First-principles data

r²SCAN gives K5IO6 [Cm, No. 8] a ΔHf of -1.37 eV atom⁻¹.
r²SCAN gives YIrH6 [R-3m] a magnetic moment per atom of 0.00 μ_B/atom.
As measured, Gd2O3 (Ia-3) has a volume of 15.70 Å³/atom (diffraction). HSE predicts that gadolinium oxide (Gd2O3) [Ia-3, No. 206] has a cell volume per atom of 15.8 Å^3/atom.
r²SCAN predicts that CsLuMnTe3 [Cmcm, No. 63] has a ρ_calc of 5.66 g/cm3, an E_hull (compound itself excluded from the hull) of -12 meV per atom and an atomization energy per atom of 3.80 eV atom⁻¹.
r2SCAN+rVV10 predicts that Li2AuBr3 [R-3m, No. 166] has a magnetic moment per atom of 0.00 μ_B/atom.
r²SCAN predicts that BaCaSn [P-62m] has a ρ_calc of 4.28 g/cm3, an E_hull (compound itself excluded from the hull) of 46 meV per atom, an atomization energy per atom of 3.24 eV atom⁻¹ and a D(EF) of 0.01 per eV per atom.
GGA-PBE predicts that LiSr(O2)3 [Pm-3, No. 200] has a magnetic moment per atom of 0.38 μ_B/atom.
HSE predicts that K2AgF6 [C2/m, No. 12] has a cell volume per atom of 15.7 Å^3/atom.
GGA-PBE predicts that C15 ScIr2 [Fd-3m, No. 227] has a magnetic moment per atom of 0.00 μ_B/atom.
r²SCAN predicts that Ni3Zr4S8 [Cm, No. 8] has a cell volume per atom of 18.1 Å^3/atom.
GGA-PBEsol predicts that CrFe2AlB4 [Pmmm, No. 47] has a magnetic moment per atom of 0.31 μ_B/atom.
r²SCAN predicts that Rb4Sn [Im-3m] has a cell volume per atom of 70.2 Å^3/atom.
r2SCAN+U predicts that orthorhombic Bi2MoO6 has a magnetic moment per atom of 0.00 μ_B/atom.
r²SCAN gives Li4EuNbN4 [P2/m, No. 10] a cell volume per atom of 10.5 Å^3/atom.
r²SCAN predicts that CaZnNH [P3m1, No. 156] has a ΔHf of -0.58 eV atom⁻¹.
In experiments on RbClO3 (R3m), the volume is 17.51 Å³/atom (diffraction). r2SCAN0 predicts that rubidium chlorate (RbClO3) [R3m, No. 160] has a cell volume per atom of 17.1 Å^3/atom.